## Sr3Ga2SnPb (Imm2), constrained to the Sr3Ga2SnGe lattice
DFT-LDA results
density of states within about 0.2 eV of the Fermi level: 0.297 states/eV per atom

## Ba2Ir2CuRhB4 (C222)
DFT (PBEsol) results
remark: without LO-TO splitting
highest zone-center phonon: 643 cm⁻¹

## CaMg3H4P4 (P2)
DFT (PBEsol) results
remark: doubtful
lattice constant b: 4.685 Å

## TaTi3Si8 (C222)
DFT (PBEsol) results
formation energy: -0.66 eV per atom

## PdIn2 (Fm-3m)
DFT (PBEsol) results
volume: 21.4 Å³ per atom

## ZrZnGa2 (P4/mmm)
DFT (PBEsol) results
bulk modulus: 114 GPa

## La3Fe6SiGe2 (C2/m)
r2SCAN meta-GGA results
formation energy: -0.20 eV per atom

## MnS (I-4m2)
SCAN+rVV10 results
formation energy: -1.10 eV per atom
measured: MnS (Fm-3m): formation enthalpy -213.4 kJ/mol, or -1.106 eV/atom (298 K, Mills's evaluation of mainly calorimetric measurements)

## tin telluride (Pnma), -1% equibiaxial strain in (100)
HSE06 hybrid DFT results
calculated band gap: 0.29 eV
measured: unstrained SnTe (rock salt, Fm-3m): band gap 0.18 eV

## Mg3ZnO4 (Pmmm), under uniaxial strain of -3% in the [010] direction, other dimensions fixed
DFT (PBEsol) results
energy relative to the unstrained cell: 9.158 meV/atom
uniaxial stress, positive in tension: -10.22 GPa

## SrCuSi (I4_1md)
DFT (PBEsol) results
volume: 21.5 Å³ per atom

## YFe2SiP (I4mm)
DFT (PBEsol) results
formation energy: -0.99 eV per atom

## Ca2ScTaO6 (Fm-3m)
DSH results
calculated band gap: 6.10 eV

## LaYO4 (P1)
r²SCAN0 results
calculated band gap: 5.42 eV

## Al3GaSe8 (P1)
HSE06+D3(BJ) results
bulk modulus: 26 GPa

## SbAsS2F2 (Pmn2_1)
rVV10 results
formation energy: -1.14 eV per atom

## ZrMoCN (P31m)
PET-OMAD-S (machine-learned potential) results
lowest optical phonon at the zone centre (negative if imaginary): 192.2 cm⁻¹

## tungsten trioxide (P-42_1m), -2.25% equibiaxial strain in (100)
TM results
remark: doubtful: the cells may differ in a second way, such as a distortion that only some of them made, so their differences needn't come from the stated change
energy relative to the unstrained cell: -1.505 meV/atom

## NbPt2S5Se (P3m1)
TM results
density of states within about 0.2 eV of the Fermi level: 0.270 states/eV per atom

## Ti5VAl2C4 (P3m1)
r²SCAN+SOC results
density of states within about 0.4 eV of the Fermi level: 0.344 states/eV per atom

## RbTlSe (R3m)
HSE12s+SOC results
calculated smallest direct gap: 1.873 eV
hole mass (harmonic mean over directions): 0.763 m_e
shear modulus (Hill average): 6.91 GPa
Young's modulus (Hill average): 17.91 GPa
elastic constant C11: 21.50 GPa
elastic constant C12: 8.82 GPa

## Sn3Ge3S2Se2Te2 (Cm)
rev-vdW-DF2 results
calculated band gap: 0.18 eV

## Hf3InN4 (Pm-3m)
r2SCAN meta-GGA results
density: 12.30 g/cm³
mean distance to the nearest neighbour: 2.284 Å
lattice constant a: 4.568 Å
mean distance from Hf to its 6 nearest neighbours: 2.284 Å
mean distance from In to its 6 nearest neighbours: 2.284 Å

## Ca5MgSe6 (Cm)
DFT (PBEsol) results
transverse speed of sound in a polycrystal: 1.353 km/s
elastic Debye temperature: 142.9 K

## CdPdAu6 (I4/mmm), at 4 GPa
HSE06 hybrid DFT results
remark: doubtful
density of states within about 0.2 eV of the Fermi level: 0.274 states/eV per atom

## vanadium ditelluride (P6_3mc)
HSE06+D3(BJ) results
density of states within about 0.2 eV of the Fermi level: 0.386 states/eV per atom
spin polarisation near the Fermi level: 42.76 %
largest spin moment on one atom: 1.866 μB

## NbSiAs (P4/nmm)
r2SCAN meta-GGA results
density of states within about 0.2 eV of the Fermi level: 0.184 states/eV per atom

## YRhCuSi2 (I-4m2)
DFT (PBEsol) results
volume: 15.7 Å³ per atom

## In2PbF4 (I4/mmm)
DFT-LDA results
volume: 17.4 Å³ per atom

## MoCr7 (I4/mmm)
PET-OMat-S (machine-learned potential) results
shear modulus (Hill average): 111.4 GPa
Young's modulus (Hill average): 283.6 GPa
elastic constant C11: 347.1 GPa
elastic constant C12: 166.7 GPa
elastic constant C13: 110.3 GPa
elastic constant C33: 407.9 GPa

## L12 Pd3Ag
LAK results
density of states within about 0.2 eV of the Fermi level: 0.969 states/eV per atom

## NaHgTe (C2/m)
r2SCAN meta-GGA results
mean electronic relative permittivity: 6.868
long-wavelength refractive index (mean over directions): 2.621